Computed values

B6PBi3Sb2 (space group P3m1, trigonal) by DFT (PBEsol) => bulk modulus 98 GPa
Co6HfGe4 (space group P-6m2) by DFT (PBEsol) => bulk modulus 209 GPa
zinc selenide (space group R3m, rhombohedral) by optB88-vdW => bulk modulus 66 GPa; vs observed: ZnSe (zincblende, F-43m): bulk modulus 62.4 GPa
Ti8Fe3Ag (space group P4/mmm, tetragonal) by DFT (PBEsol) => bulk modulus 151 GPa
Ru3Pt2Ni (space group C2/m, monoclinic) by MACE-MPA-0 (machine-learned potential) => bulk modulus 275 GPa
PtCu15 (space group P-6m2, hexagonal) by r2SCAN meta-GGA => bulk modulus 168 GPa
V3Ga3Al2 (space group Pmmm, orthorhombic) by PET-OMAD-S (machine-learned potential) => bulk modulus 135 GPa
Cr2TaMoC4 (space group P2/m) by DFT (PBEsol) => bulk modulus 309 GPa
ScNiC2 (space group P4/nmm, tetragonal) by PET-OMat-S (machine-learned potential) => bulk modulus 181 GPa
Co3Sn4 (space group R-3m, rhombohedral), on the lattice of Rh3Sn4 by DFT (PBEsol) => bulk modulus 66 GPa
AlInS2 (space group R3m) by PET-OMAD-S (machine-learned potential) => bulk modulus 61 GPa
ordered Zn0.2Cd0.8Se (space group I-4, tetragonal) by DFT (PBEsol) => bulk modulus 55 GPa
Pd2PtNi3 (space group R-3m, rhombohedral) by MACE-MPA-0 (machine-learned potential) => bulk modulus 187 GPa
CoNi2Al3 (space group P4/mmm, tetragonal) by DFT (PBEsol) => bulk modulus 179 GPa
CaLiGa3 (space group I-4m2, tetragonal), on the lattice of CaZnGa3 by DFT (PBEsol) => bulk modulus 55 GPa
InAl3AsSb3 (space group Pmm2) by MACE-MPA-0 (machine-learned potential) => bulk modulus 52 GPa
KLaTi2O6 (space group C2/m, monoclinic) by SevenNet-l3i5+D3(BJ) (machine-learned potential) => bulk modulus 94 GPa
Ca3RuO6 (space group C2/m) by MACE-MPA-0 (machine-learned potential) => bulk modulus 109 GPa
Ru4Rh2NiAl7 (space group C2/m, monoclinic) by DFT (PBEsol) => bulk modulus 212 GPa
ordered Sn0.2Si0.8 (space group Imm2, orthorhombic) by DFT (PBEsol) => bulk modulus 78 GPa
ordered Cd0.2Mg0.8S0.4Se0.6 (space group Imm2, orthorhombic) by PET-OMAD-S (machine-learned potential) => bulk modulus 51 GPa
lithium sulfide (space group P63/mmc, hexagonal) by DFT (PBEsol) => bulk modulus 41 GPa; vs observed: Li2S (Fm-3m): bulk modulus 52 GPa
MgZn5SiO8 (space group Immm, orthorhombic) by SevenNet-0 (machine-learned potential) => bulk modulus 143 GPa
Cs2LiMnH6 (space group P-3m1, trigonal) by DFT-LDA => bulk modulus 21 GPa
YCu (space group Cmcm) by DFT (PBEsol) => bulk modulus 73 GPa; vs observed: YCu (Pm-3m): bulk modulus 70.1 GPa (single crystal, from measured single-crystal elastic constants)
Hf2RhCu3Al2 (space group P3m1, trigonal) by PET-OMat-S (machine-learned potential) => bulk modulus 137 GPa
ZrTeFI (space group P1, triclinic) by rVV10 => bulk modulus 36 GPa
Co4Pd3Cu (space group Immm, orthorhombic) by MACE-MPA-0 (machine-learned potential) => bulk modulus 173 GPa
PbMn2F6 (space group P-31m, trigonal) by PET-OMat-S (machine-learned potential) => bulk modulus 59 GPa
SrPbMgH6 (space group P3m1) by HSE06 hybrid DFT => bulk modulus 32 GPa
RuZn4Cd2 (space group I4/mmm, tetragonal) by HSE06 hybrid DFT => bulk modulus 96 GPa
ZrNi2Sb (space group P63/mmc, hexagonal) by PET-OMat-S (machine-learned potential) => bulk modulus 145 GPa